Simulation summary

## Zr2CuSb3 [P-4m2], under biaxial strain of -1% in the (001) plane
PBEsol results
volume: 21 Å³ per atom
lab value: unstrained Zr2CuSb3 (P-4m2): volume 22.51 Å³/atom (diffraction)

## In2GeF6 [C2/m]
PBEsol results
volume: 17 Å³ per atom

## AgPd2Ge [P4/mmm]
PBEsol results
theoretical band gap: 0.0 eV

## Ga6Te2Se3S [P3m1]
SevenNet-0+D3(BJ) (machine-learned potential) results
remark: without LO-TO splitting
highest zone-center phonon: 281 cm⁻¹

## Cd2Pb3S3Te2 [R3m], +3% uniaxial deformation along [1-100]
HSE06 results
lattice constant a: 4.323 Å
lattice constant c: 52.50 Å
density: 7.206 g/cm³
mean distance to the nearest neighbour: 2.832 Å
shortest distance from Te to its first shell of neighbours: 2.880 Å
longest distance from Te to its first shell of neighbours: 3.772 Å

## SnAu5As2 [Immm]
PBEsol results
density of states within about 0.2 eV of the Fermi level: 0.367 states/eV per atom
shear modulus (Hill average): 12.46 GPa
Young's modulus (Hill average): 36.06 GPa
Poisson's ratio (Hill average): 0.448
longitudinal speed of sound in a polycrystal: 3.131 km/s
transverse speed of sound in a polycrystal: 0.964 km/s

## HgK4P2 [R-3m], under biaxial strain of -0.5% in the (11-20) plane
LDA results
electron effective mass: 0.30 electron masses

## Cs2NbBr4I2 [I4/mmm]
SevenNet-l3i5 (machine-learned potential) results
formation energy: -1.3 eV per atom

## TiSnBr6 [C2/m]
SCAN results
theoretical band gap: 0.9 eV

## COTe [R3m]
PBEsol results
remark: doubtful: it includes the strain energy of another functional's geometry
formation energy: 0.0 eV per atom

## Co3In2 [P4/mmm]
r2SCAN results
largest spin moment on one atom: 2.168 μB

## VPt2S6 [C2/m]
r2SCAN-L results
magnetic moment: 0.1 μB per atom

## IrSr3 [P6_322]
r2SCAN+rVV10 results
formation energy: -0.1 eV per atom

## V2Ti2SiGe [I4mm]
PBEsol results
formation energy: -0.7 eV per atom

## CuNi6Ge [P-6m2]
r2SCAN results
magnetic moment: 0.3 μB per atom

## ZnS2C2Se6F6 [R-3], pressurized to 2 GPa
r2SCAN+D3(BJ) results
lattice constant a: 5.977 Å
lattice constant c: 29.18 Å
density: 4.090 g/cm³
mean distance to the nearest neighbour: 1.895 Å
shortest distance from S to its first shell of neighbours: 1.829 Å
longest distance from S to its first shell of neighbours: 1.829 Å

## K2I3BrF2 [I4mm]
HSE06 results
theoretical smallest direct gap: 1.927 eV

## ZrTe2 [P6_3mc]
rev-vdW-DF2 results
elastic constant C33: 39.34 GPa
elastic constant C44: 9.62 GPa
Poisson's ratio (Hill average): 0.249

## Hf3Br2Cl4 [P3m1]
HSE06+D3 results
theoretical band gap: 1.1 eV

## C7H6ClN3O4S2 [P1]
DSH results
theoretical smallest direct gap: 6.240 eV

## Ti2ZrBa3O9 [Pmm2], under biaxial strain of +3% in the (010) plane
r2SCAN results
energy relative to the unstrained cell: 17.08 meV/atom
mean in-plane stress, positive in tension: 6.495 GPa

## PtRu3 [Imm2]
r2SCAN results
bulk modulus: 322 GPa

## B11 TiAu [P4/nmm], -1.6% uniaxial strain along [001]
PBEsol+DMFT results
largest lasting moment of a d shell in the paramagnet: 0.095 μB
largest instantaneous moment of a d shell: 1.660 μB
mass enhancement of the quasiparticles: 1.161

## IrCo3TaNb [R3m]
HSE12 results
remark: doubtful: it relaxed to a cell whose proportions differ from the given one's by over 8%
theoretical band gap: 0.0 eV

## SnFe2 [P-3m1], AFM stacking of FM (11-20) layers
PBEsol results
volume: 14 Å³ per atom
lab value: SnFe2 (P63/mmc): volume 13.45 Å³/atom (diffraction)

## C6Ge3Si5 [R3m]
PET-OMAD-S (machine-learned potential) results
volume: 13 Å³ per atom

## Ni5Au [P4/mmm]
r2SCAN+SOC results
magnetic moment: 0.6 μB per atom

## MgHg2ZnTe4 [R3m]
PET-OMat-S (machine-learned potential) results
elastic constant C44: 12.07 GPa
Poisson's ratio (Hill average): 0.325
longitudinal speed of sound in a polycrystal: 2.978 km/s
transverse speed of sound in a polycrystal: 1.518 km/s
elastic Debye temperature: 155.7 K

## NiMo3W2 [Cm]
r2SCAN results
formation energy: 0.3 eV per atom

## alpha-PbO2-type GeO2 [Pbcn], under biaxial strain of -1% in the (010) plane
LDA results
volume: 9 Å³ per atom
lab value: unstrained GeO2 (P42/mnm): volume 9.23 Å³/atom (diffraction)

## Fe13Ge3 [Pm-3m]
r2SCAN results
magnetic moment: 2.1 μB per atom

## CoMn4Nb5 [P4/mmm]
r2SCAN results
density of states within about 0.2 eV of the Fermi level: 0.353 states/eV per atom
spin polarisation near the Fermi level: 20.57 %
largest spin moment on one atom: 1.614 μB